DFT results

Task: estimate the DFT-r2SCAN result for RbKSb2S4 (C2).
Answer: theoretical smallest direct gap 2.023 eV

Task: estimate the DFT-PBEsol result for As4 Cd1 Mg1 Si2 (I-4) (-1.2% uniaxial strain parallel to [110]).
Answer: theoretical smallest direct gap 1.162 eV

Task: estimate the DFT-HSE06 result for RuSe2 (ruthenium diselenide) (Pnnm).
Answer: theoretical smallest direct gap 2.160 eV

Task: estimate the WC result for fergusonite lanthanum niobate (-0.8% uniaxial strain parallel to [001]).
Answer: theoretical smallest direct gap 3.867 eV
Measurements on unstrained LaNbO4 (monoclinic fergusonite, C2/c) find a band gap of 4.35 eV (powder, UV-vis diffuse reflectance).

Task: estimate the rVV10 result for Ge1 H2 Se1 (Cm) (remark: doubtful: it relaxed to a cell whose proportions differ from the given one's by over 8%).
Answer: theoretical smallest direct gap 2.103 eV

Q: What does TM give for rock-salt cadmium sulfide (Fm-3m)?
A: The theoretical smallest direct gap is 2.058 eV.
When CdS (hexagonal, P63mc) is measured, the band gap is 2.42 eV.

Q: What does DFT-HSE06 give for Cl1 N3 Pb1 (P21/m) (+2.4% uniaxial strain parallel to [001])?
A: The theoretical smallest direct gap is 3.841 eV.

Q: What does DFT-HSE06 give for Au1 Cl1 I2 Li4 (P2/m)?
A: The theoretical smallest direct gap is 2.611 eV.

Task: estimate the DFT-HSE06 result for GaAl3N3P (Amm2) (at 3 GPa).
Answer: theoretical smallest direct gap 0.387 eV

Task: estimate the DFT-HSE06 result for Ag2 As1 O6 Ta1 (P-1).
Answer: theoretical smallest direct gap 3.439 eV

Task: estimate the TASK result for Ag2 Ca1 S2 (P-3m1).
Answer: theoretical smallest direct gap 2.002 eV

Task: estimate the r²SCAN+D3(BJ) result for Br1 H4 I1 Li2 O2 (Pmm2) (-0.5% uniaxial strain parallel to [001]).
Answer: theoretical smallest direct gap 4.567 eV

Task: estimate the DFT-HSE06 result for Ag4 Ba3 S6 Sr1 (Cm).
Answer: theoretical smallest direct gap 2.383 eV

Q: What does TPSS give for Pb6 S1 Se5 (C2/m) (biaxial ε∥ = +0.5%, (100) plane)?
A: The theoretical smallest direct gap is 0.425 eV.

Q: What does DD-r²SCANH give for Ge1 Li1 Ru1 Ta1 (F-43m) (keeping the LiTaRuSn lattice)?
A: The theoretical smallest direct gap is 1.892 eV.

Q: What does RS-DDH give for CdGa2Se4 (cadmium gallium selenide) (P-42m)?
A: The theoretical smallest direct gap is 2.082 eV.
In experiments on CdGa2Se4 (I-4), the smallest direct gap is 2.41 eV (optical absorption).

Task: estimate the DD-r²SCANH result for double perovskite Ba2LuSbO6.
Answer: theoretical smallest direct gap 6.380 eV

Task: estimate the rVV10 result for antimonselite (antimony selenide) (biaxial ε∥ = -3%, (100) plane).
Answer: theoretical smallest direct gap 0.670 eV
As measured, unstrained Sb2Se3 (orthorhombic, Pnma) has a smallest direct gap of 1.17 eV (298 K).

Q: What does evGW@r²SCAN give for Ba2 Br1 In1 O3 (P4/nmm) (biaxial ε∥ = +2%, (001) plane)?
A: The theoretical smallest direct gap is 4.161 eV.

Q: What does DFT-HSE06 give for HZnOF (Pnma) (+1.5% shear strain between [100] and [010])?
A: The theoretical smallest direct gap is 4.763 eV, the energy relative to the unstrained cell is 0.219 meV/atom and the shear stress is 0.489 GPa.

Task: estimate the DFT (LDA) result for F4 H2 Hg1 (C2/m) (at a pressure of 1.5 GPa).
Answer: theoretical smallest direct gap 2.502 eV

Task: estimate the DFT-HSE06 result for Al1 As4 Ga2 In1 (Amm2) (-1% uniaxial strain parallel to [100]).
Answer: theoretical smallest direct gap 1.117 eV, energy relative to the unstrained cell 0.826 meV/atom and uniaxial stress, positive in tension -1.095 GPa

Task: estimate the DFT-HSE06 result for Bi1 O8 V2 Y1 (I-4m2).
Answer: theoretical smallest direct gap 4.511 eV
In experiments on Bi0.5Y0.5VO4 (alloy, I41/amd), the band gap is 2.7 eV (diffuse reflectance onset).

Task: estimate the GW (G0W0 from r²SCAN) result for YScIn2N4 (R-3m) (at 5 GPa).
Answer: theoretical smallest direct gap 3.106 eV